Calculated properties

Formula  Symmetry  System  Functional  Calculated smallest direct gap [eV]  lab value
SbN₉  R3̄  -  GW (G0W0@PBEsol)  4.524  -
CdAl4P4Te  R3m  -2% uniaxial strain along [11-20]  DFT-HSE06  1.546  -
Na₂N₃Br  P4/mbm  -  DFT-HSE06  4.244  -
wurtzite ZnS  -  under +1.5% shear between [0001] and [112̄0]  DFT-PBEsol  2.151  unstrained ZnS (P63mc): band gap 3.87 eV
Al₅P₄As  R3m  at the lattice parameters of Ga₅P₄As  DFT-r2SCAN  2.703  -
GaMoO4F  P4/nmm  at 12 GPa  HSE12s  5.177  -
β-Ga₂O₃  C2/m  uniaxial [100] strain of -1.6%  PBE0  4.878  unstrained Ga2O3 (β, C2/m): smallest direct gap 4.9 eV (ARPES)
2H delafossite CuAlO₂  -  +1% biaxial strain parallel to (112̄0)  DFT-HSE06  3.947  -
MgZn₃S₂Te₂  C2  -  mBEEF  2.295  -
HfO₂  C2/m  at the lattice parameters of TiO₂  DFT-r2SCAN  5.490  unstrained HfO2 (monoclinic, P21/c): smallest direct gap 5.61 eV (powder, 300 K, diffuse reflectance)
zincblende CdTe  -  -  LAK  1.336  band gap 1.44 eV
wurtzite AlSb  -  -1.5% biaxial strain parallel to (0001)  DFT-HSE06  1.828  unstrained AlSb (phase not stated): smallest direct gap 2.2 eV (77 K)
LaVO₄  I4₁/a  -  GW (G0W0@r2SCAN)  5.179  -
RbNa₂P  Fm3̄m  -  DFT-HSE06  1.602  -
Sc2InGaN4  C2/m  -  GW (G0W0@r2SCAN)  2.980  -
GaAl₂NP₂  Imm2  -  DFT-HSE06  1.463  -
TeCl3  Cm  at 2 GPa  HSE06+D3  3.701  -
Mg₃Hg₂Se₃Te₂  Cm  -  GW (G0W0@PBEsol)  1.130  -
In₂Ga₂Se₃Te  Cm  +2% biaxial strain parallel to (100)  r2SCAN+D3(BJ)  0.521  -
Rb2AuF  Cmcm  -  DFT-HSE06  0.593  -
beta-BeO  -  pressure: 5 GPa  HSEsol  9.200  BeO (P63mc) at ambient pressure: band gap 10.5 eV
scheelite-type BaWO₄  -  -  HSE03+SOC  6.069  -
CsBeAs  P4/nmm  -  DD-RSH-CAM+SOC  1.282  -
Ba2Sr2AsSbCl2  P2/m  -  r2SCAN+D3(BJ)-ATM  1.115  -